r²SCAN run on AgCrRh2 intermetallic (#123) finished: average nearest-neighbor distance ⟨dNN⟩ = 2.579 Å, mean distance between the silver site and the 14 closest atoms = 2.973 Å
rVV10 run on AsSe2 (#166) (remark: doubtful: it relaxed to a cell whose proportions differ from the given one's by over 8%) finished: volume = 23.9 Å³/atom
MACE-MPA-0 (machine-learned potential) run on PbPr2Sc2O7 (lead praseodymium scandium oxide) (#139) finished: volume = 14.4 Å³/atom
GGA-PBEsol run on MgNiGa (I4mm) (remark: without LO-TO splitting) finished: maximum zone-center phonon frequency (no LO-TO splitting) = 304 cm^-1
GGA-PBEsol run on VMnFeGa intermetallic (#216) (remark: without LO-TO splitting) finished: maximum zone-center phonon frequency (no LO-TO splitting) = 282 cm^-1
r²SCAN run on Co4AgRu5 (P4/mmm), +2% uniaxial strain along [100], other dimensions held finished: calculated energy gap = 0.00 eV
rVV10 run on V2SnPt2Te10 (vanadium tin platinum telluride) (#8) finished: density ρ = 7.385 g/cm³, average nearest-neighbor distance ⟨dNN⟩ = 2.752 Å, lattice parameter a = 24.17 Å, b = 4.055 Å, length of lattice vector c = 9.207 Å, conventional-cell β = 109.9 degrees
GW (G0W0@PBE) run on C4H6O2 (P21/c) finished: calculated energy gap = 8.60 eV
r²SCAN run on CsDyO2 (cesium dysprosium oxide) (#166) finished: mean magnitude of the group velocity on the Fermi surface = 0.529 10⁵ m/s, DOS spin polarization near EF = -100 %, highest spin moment of any atom = 4.809 μB
r²SCAN run on W4CuAgGa2 intermetallic (#6) finished: density ρ = 14.03 g/cm³, average nearest-neighbor distance ⟨dNN⟩ = 2.658 Å, lattice parameter a = 4.381 Å, b = 3.176 Å, length of lattice vector c = 8.905 Å, conventional-cell β = 91.63 degrees
PET-MAD-S 1.6 (machine-learned potential) run on Al6AsN5 (#8) finished: E_f = -1.22 eV atom⁻¹
GGA-PBEsol run on SrMgCoGa2 intermetallic (#123), spins antiparallel between neighbouring (100) planes finished: net magnetic moment μ = 0.00 μ_B/atom
GGA-PBEsol run on SrPdSe (strontium palladium selenide) (#109) finished: volume = 23.0 Å³/atom
EAM (force field) run on Ni2Cu3 intermetallic (#71) finished: bulk modulus B = 131 GPa
HSEsol run on TaTi2Se6 (tantalum titanium selenide) (#12), -1.2% equibiaxial strain in (001) finished: calculated energy gap = 0.00 eV
GGA-PBEsol run on Co3Ru (P-6m2) finished: E_f = 0.11 eV atom⁻¹
r²SCAN+rVV10 run on Hf2Sn3S4Se6 (#156), -1.5% equibiaxial strain in (0001) finished: average electron effective mass = 0.48 m0
r²SCAN run on ordered Si0.375Ge0.625O2 (#1) finished: volume = 12.6 Å³/atom
r²SCAN run on beta-AgGaO2, -1% equibiaxial strain in (100) finished: onset of the high-absorption region (α ≥ 10/μm) = 3.313 eV, R at 589 nm = 12.98 %, n(589 nm) = 2.090, k at 589 nm = 0.243, n(193 nm) = 1.975, k at 193 nm = 0.688
GGA-PBEsol run on ordered MgSn0.5Si0.5N2 (#121), +0.5% uniaxial strain parallel to [001] finished: volume = 12.1 Å³/atom
r²SCAN run on CoPdNi2Si4 (Pm) finished: volume = 12.5 Å³/atom
PET-OMAD-S (machine-learned potential) run on beta-W-type Nb3In, -2% equibiaxial strain in (001) finished: volume = 17.9 Å³/atom; vs lab value: unstrained Nb3In (Pm-3n): volume = 18.64 Å³/atom (diffraction)
HSE06+D3(BJ) run on C13H10N4O5 (#5) (remark: doubtful: the k-points may have missed a band edge, or a crossing of bands) finished: average electron effective mass = 3.57 m0
GGA-PBEsol run on MnPt4Fe5 (P4/m) finished: volume = 13.2 Å³/atom
HSE06@PBE run on Ga2AlN3 (gallium aluminum nitride) (#8), 44% unlike-species pairs, Cm ordering finished: calculated direct gap Eg,dir = 3.877 eV; vs lab value: Ga2AlN3 (alloy, P63mc): band gap = 4.09 eV (film, photoluminescence peak)
PET-MAD-S 1.6+D3(BJ) (machine-learned potential) run on C5H5FIN (#11) (remark: doubtful: it relaxed to a cell whose proportions differ from the given one's by over 8%) finished: volume = 13.6 Å³/atom
HSE run on NiMoO4 (nickel molybdenum oxide) (#63), UUDD spin arrangement finished: highest spin moment of any atom = 1.709 μB, energy measured from the state obtained with initially parallel spins = -4.618 meV per Ni atom; vs lab value: NiMoO4 (C2/m): ordered moment = 1.45 μB (for Ni, 1.5 K, neutron powder diffraction)
optB88-vdW run on CdIn2O4 (cadmium indium oxide) (#111) (remark: doubtful: it includes the strain energy of another functional's geometry) finished: E_f = -1.33 eV atom⁻¹
WC run on Zn7PbSe7Te (#156) finished: calculated energy gap = 0.35 eV
vdW-DF2 run on ordered Mg0.5Cd0.5O (#123) finished: bulk modulus B = 125 GPa
r²SCAN+SOC run on Sc2AuIn intermetallic (#123) finished: E_f = -0.73 eV atom⁻¹
optB88-vdW run on Y4PtGa3 intermetallic (#44), at a pressure of 2 GPa finished: density of states N(E) averaged over approximately EF ± 0.2 eV = 0.739 states/eV per atom